Simulation summary

We ran HSE06 + Boltzmann transport with a constant mean free path on Ga2NiLa (No. 65) (r2SCAN-optimized geometry with lattice parameters a < c < b) (remark: the same calculation in r2SCAN missed its lab check; so anisotropic that a polycrystal's value can lie far from the mean) and found that its 295 K Hall concentration (unsigned, from the mean Hall coefficient) is 7.03 ×10²² cm⁻³ and its Hall mobility per nm of mean free path at 295 K is 0.659 cm²/(V s). We ran PBEsol on wurtzite Al0.67Sc0.33N co-doped with Zn on 8.33% of cation sites and O on 8.33% of anion sites (zero external stress, random alloy modelled by one Al28Sc16Zn4N44O4 SQS, no domain walls) (remark: the same calculation in r2SCAN+rVV10 missed its lab check) and found that its piezoelectric tensor component d33 is 39.5 pm/V, its piezoelectric tensor component d31 is -13.3 pm/V, its piezoelectric tensor component d15 is -2.3 pm/V and its clamped-film piezoelectric coefficient d33,f along c is 19.06 pm/V. When GaPd2 (No. 62) (r2SCAN-optimized geometry with lattice parameters b < a < c) is calculated with r2SCAN + spin-orbit coupling, the specific Sharvin conductance, (111) plane is 0.590 ×10¹⁵ S/m². When a polar o-phase (Pca21) HfO2 (011) film with 8 layers of metal ions and vacuum on both sides (P ∥ c, 2 H2O(ads) per face, 37 Å² cell) is calculated with LDA on r2SCAN+rVV10 geometries (remark: not checked against measurements; includes the effect of the field from its faces' net charge), the slab energy in excess of the bulk crystal and free H2O at 0 K, divided by the total area of both surfaces is 0.258 J/m2 and the E_form from bulk monoclinic P21/c and free molecular H2O at 0 K is 123.2 meV per cation. We ran LAK + defect scattering theory on aluminum-site magnesium (Mg_Al) in TiAl3 (No. 139) (Al on 2b sites, Al3Ti prototype (D0_22)) (remark: not checked against measurements) and found that its isotropic average of the dilute-limit defect resistivity per at.% is 2.56 μΩ cm per at.%. We ran DD-PBE0 on HSE06 geometries on zinc-site magnesium paired with the zinc vacancy (Mg_Zn–V_Zn) in zincite (ZnO) (charge 0, spin 1, about C1 symmetry, nucleus: Zn with 4 O at 1.94 to 2.00 Å, 3.97 Å from the atom with the most spin) and found that its ⁶⁷Zn electric quadrupole coupling e²qQ/h is 16.6 MHz and its Voronoi atomic spin population ρ is 0.006 electrons. We ran ωB97M-V//ωB97X-D3(BJ) on the gas-phase dissociation NiCpH⁺ (rearranged) → NiCp + H⁺ (remark: not checked against measurements) and found that its D(0 K) is 9.24 eV. When Si-Si dimer bond cleavage by aqueous OH⁻ at SiH-Si in the H-terminated nine-atom Si(100) cage cluster model of silicon (extra explicit waters: 3, etchant: 1 M, mechanism: associative) is calculated with ωB97M-V/SMD//B3LYP-D4 (remark: this method missed its lab check; the change with temperature is unreliable), the ΔG‡(80 °C, largest rise from reactants or any earlier minimum) is 59.3 kJ mol⁻¹ and the log10 of the Eyring rate constant per bond (s⁻¹) at 80 °C and 1 M etchant is 4.1. When the reaction SnCl4(g) → SnCl3* + Cl* (dissociative adsorption) at neighbouring atoms of two dimers in one row (bare Si and bare Si) on Si(001)-(2×1):H surface, apart from the reacting sites (surface cell area 2.36 nm²) is calculated with ωB97M-V//r2SCAN+rVV10 (remark: not checked against measurements), the E(product) − E(separated reactants) is -3.82 eV. We ran LAK on r2SCAN geometries on an O atom (bonded to 2 In and 2 Zn; 3.27 Å from the defect) at an O vacancy (charge +2; the missing O was bonded to 1 In and 2 Zn; nearest metals Zn at 2.2 Å, In at 2.6 Å, Zn at 2.9 Å, Zn at 3.2 Å and In at 3.2 Å) in amorphous In-Ga-Zn-O (In:Ga:Zn = 3:1:2) (remark: such values missed their lab check; a learned potential made the glass) and found that its C_Q(¹⁷O) is 2.05 MHz. We ran PBE0-D3(BJ)/SMD//B3LYP-D4 on the aqueous cleavage of the Si-O bond of Si(OH)-O at a corner of the cage Si4O6, whose other corners bear H (a cluster model of SiO2) by HF2⁻ (extra explicit waters: 3, etchant: 1 M, mechanism: associative) (remark: this method missed its lab check) and found that its Gibbs free energy of association of the separated reactants into the reactant complex at 25 °C is 12.5 kJ mol⁻¹, its G(TS1) − G(separated reactants) for Si–F formation at 25 °C is 38.1 kJ mol⁻¹, its ΔG(separated reactants → intermediate adduct) at 25 °C is 10.8 kJ mol⁻¹, its ΔG‡(TS2) with respect to the separated reactants for Si–O bond scission at 25 °C is 21.2 kJ mol⁻¹ and its ΔG(separated reactants → product complex) at 25 °C is -62.5 kJ mol⁻¹. We ran PBEsol on HSE06 geometries on nickel in an interstitial position (Ni_i) in 4H-SiC (No. 186) (4H polytype, charge +2, spin 1, about C3v symmetry, nucleus: Si with 4 C at 1.87 to 1.91 Å, 3.97 Å from the atom with the most spin, mean of 3 alike) (remark: the isotropic part lacks core polarization) and found that its isotropic hyperfine constant a(²⁹Si) is -11.9 MHz and its ²⁹Si anisotropic hyperfine parameter b (with A∥ = a + 2b) is -3.12 MHz. When a short-circuited RuAl(110)/Hf0.5Zr0.5O2(001)/RuAl(110) capacitor with a ferroelectric Pca2_1 film (6 cation planes thick, ordered alloy, CsCl-type RuAl strained to fit the film, abrupt single-domain model, polarization counted from cubic fluorite, planes counted from the interface that the polarization points away from) is calculated with r2SCAN+rVV10 (remark: not checked against measurements), the average cation Bader charge in cation layer 1 is 2.49 e, the average cation Bader charge in cation layer 2 is 2.67 e, the average cation Bader charge in cation layer 3 is 2.67 e, the average cation Bader charge in cation layer 4 is 2.67 e, the average cation Bader charge in cation layer 5 is 2.66 e and the average cation Bader charge in cation layer 6 is 2.34 e. We ran r2SCAN ΔSCF on r2SCAN+rVV10 geometries on a Cl atom (bonded to Si) of intact adsorbed SiCl2 on O-precovered Ru(0001) (0.25 ML, hcp sites, 2×2) (surface coverage 0.99 nm⁻²) (remark: its lab check passed, but had no case like this; a bond of the surface opens) and found that its Cl 2p3/2 core-level binding energy relative to EF (calibrated against one experimental peak) is 198.98 eV. When a MoSe2/WSe2/MoSe2 sandwich structure in the AbA/BcB/CaC configuration (bottom/middle/top) (stacking sequence read from the bottom up, capital letters denote anions, lattice-matched by strain) is calculated with rev-vdW-DF2 with spin-orbit coupling (remark: not checked against measurements), the valence band edge Ev(K) relative to the vacuum above the top surface is -5.190 eV, the VBM weight on layer 1 from the bottom is 1 %, the VBM weight on layer 2 from the bottom is 99 %, the VBM weight on layer 3 from the bottom is 0.00 %, the E_CBM(0.56 Γ→K) − E_vac (top side) is -4.253 eV and the layer-projected weight of the conduction band minimum (CBM) on layer 1 from the bottom is 48 %. We ran RPBE on rescaled r2SCAN geometries on O_i diffusion in TiSi (No. 62) (remark: not checked against measurements) and found that its diffusion barrier along [010] without ZPE correction is 0.62 eV and its activation energy for migration parallel to [010] including r2SCAN zero-point energy is 0.60 eV. When migration of the Sn_C–V_C pair in C (No. 227) (path: the lowest for long-range travel, charge -2) is calculated with HSE06 (remark: depends on the cell's size; the same calculation in r2SCAN missed its lab check), the ΔP_min, lowest principal value of the transition-state elastic dipole tensor less the orientational average of the ground-state one (P > 0 for expansion) is -28.9 eV, the intermediate principal value of the saddle-point elastic dipole tensor relative to the orientation-averaged ground state (positive = expansive) is 29.5 eV and the largest eigenvalue of ΔPij = Pij(saddle) − ⟨Pij(ground state)⟩ averaged over orientations (positive for lattice expansion) is 49.9 eV. We ran rev-vdW-DF2 on rock-salt HfN (No. 225) and found that its average volume per atom is 11.6 Å³ per atom. Measurements on HfN (Fm-3m) find a volume of 11.53 Å³/atom (diffraction). When one added water molecule (whole or as two hydroxyls) in amorphous In-Ga-Zn oxide (In:Ga:Zn = 10:1:1) (at a site beside a void where it rests at charge 0 as two hydroxyls, with O bonded to In at 2.15 Å, In at 2.17 Å, and O bonded to In at 2.22 Å, In at 2.23 Å, In at 2.25 Å, Fermi level at the conduction band minimum, against water vapour) is calculated with DD-PBE0 (remark: a learned potential made the glass; not checked against measurements, and a related check on crystals missed; without dispersion; one site in one model), the formation energy of the defect in the 0 charge state is -1.47 eV. When the reaction H* + H* → H2(g) (recombinative desorption) at neighbouring atoms of two dimers in one row (Ge-H and Ge-H) on otherwise clean Si0.75Ge0.25(001)-2×1 with its in-plane lattice constant fixed to that of Si (strain −1.0%) (surface cell area 2.36 nm²) is calculated with r2SCAN+rVV10 (remark: not checked against measurements; one random arrangement of the alloy), the ΔE to the non-interacting products (reaction energy) is 1.02 eV, the ΔE_rxn (adsorbed products, before desorption) is 0.94 eV and the energy of desorption of the gaseous product is 0.07 eV. When the reaction O-TiCl3* + H2O → O-TiCl2(OH)* + HCl (co-reactant's ligand exchange; following O-H* + TiCl4 → O-TiCl3* + HCl; the grafted Ti is bonded to one O and one OH of the surface) on hydroxylated TiO2 (anatase) (001), 4.7 terminal OH/nm^2 (surface cell area 1.28 nm²) is calculated with RPBE//r2SCAN+rVV10 (remark: r2SCAN+rVV10 missed its lab check on barriers; a higher saddle may lie on the way; the barrier may be largely the molecule's release from another site), the Ea from the adsorbed state is 0.46 eV and the ETS relative to separated reactants is 0.17 eV. We ran r2SCAN+rVV10 on the reaction ScCl2* + F* + SiCl4(g) → ScCl3* + SiFCl3(g) at a top Sc atom (originally bonded to 6 F) on hexacoordinate site on the (100) face of ScF3 (surface unit cell of 1.62 nm²) (remark: not checked against measurements; a state may be metastable) and found that its reaction energy for uptake of the ligand is 0.06 eV. When SiHCl3/a-SiO2 with 4.1 surface OH groups per nm² (molecular adsorption, coverage 0.69 nm⁻²) is calculated with r2SCAN+rVV10 (remark: one small patch, and a learned potential made the glass; the surface is metastable, as it has a lower form), the surface deformation energy is 0.01 eV, the E_def(adsorbate) is 0.01 eV, the interaction energy of the deformed adsorbate and surface is -0.65 eV, the nonlocal dispersion component of E_ads is -0.39 eV, the change in zero-point energy upon adsorption is 0.01 eV and the highest normal-mode wavenumber of the adsorbate in the harmonic approximation is 2325 cm-1. When PbPdLa (No. 189) (DFT-r2SCAN optimised crystal structure) is calculated with LAK + Boltzmann transport with a constant relaxation time (remark: the same calculation in r2SCAN missed its lab check on Hall coefficients for a constant mean free path; so anisotropic that a polycrystal's value can lie far from the mean), the ordinary Hall effect (OHE) coefficient in a weak a-axis magnetic field at 295 K (negative for electrons) is 4.54 ×10⁻¹⁰ m³/C, the ordinary Hall resistivity per unit field ρH/B at 295 K for weak B along c (negative for electron-like conduction) is -14.0 ×10⁻¹⁰ m³/C and the directionally averaged low-field Hall coefficient R0 at T = 295 K is -1.64 ×10⁻¹⁰ m³/C.